First-principles data

1. Hf2Au3Li (P4mm, no. 99): r2SCAN meta-GGA density 14.72 g cm⁻³, avg. NN distance rNN 2.808 Å, unit cell dimension a 3.522 Å, length of lattice vector c 8.687 Å, average nearest-neighbor distance at the 10-coordinate Li site 2.855 Å
2. CaMoO4 (Cmcm): DFT-LDA computed direct band gap 3.774 eV [measured: CaMoO4 (I41/a): band gap = 3.87 eV (powder, optical band gap)]
3. tetradymite-type Sb2SeTe2, at 3 gigapascals: PBEsol+D3(BJ)-ATM lowest optical phonon frequency at Γ (imaginary shown as negative) 59.55 cm⁻¹
4. Ga7NP3Bi3 (R3m, no. 160): optB88-vdW computed energy band gap 0.00 eV
5. Ti2NiB2 (P4/mbm, no. 127): SevenNet-0 (machine-learned potential) second-order elastic constant C44 152.6 GPa, VRH Poisson's ratio 0.323, isotropic aggregate VP 7.999 km/s, transverse wave speed cT in a polycrystalline solid 4.091 km/s, θD from the mean sound velocity 624.3 K
6. Zn6SSe2Te3 (Pm): DFT-LDA mean atomic volume 24.3 Å^3/atom
7. ZrAgZn2 (Fm-3m): RPA@r2SCAN formation enthalpy -0.17 eV/atom
8. NbNi2Ga (P4/mmm): r2SCAN meta-GGA formation enthalpy -0.30 eV/atom
9. MnPt5 (Cmmm, no. 65), -2% equibiaxial strain in (010): SCAN+rVV10 electronic DOS in a window of about ±0.2 eV centered on the Fermi energy 0.738 states/eV per atom, spin polarisation near the Fermi level 20.11 %, highest spin magnetic moment among all atomic sites 4.083 μB
10. α-anhydrous magnesium chloride, under +5.4% shear between [1-100] and [11-20]: SOGGA11-X computed energy band gap 8.85 eV [measured: unstrained MgCl2 (R-3m): band gap = 9.2 eV]
11. HgZn4Se2Te3 (R3m, no. 160), -1.2% [11-20] uniaxial strain: HSE06 hybrid DFT computed direct band gap 0.582 eV
12. WNi3 (Pm-3m, no. 221): DFT (PBEsol) mean atomic volume 11.7 Å^3/atom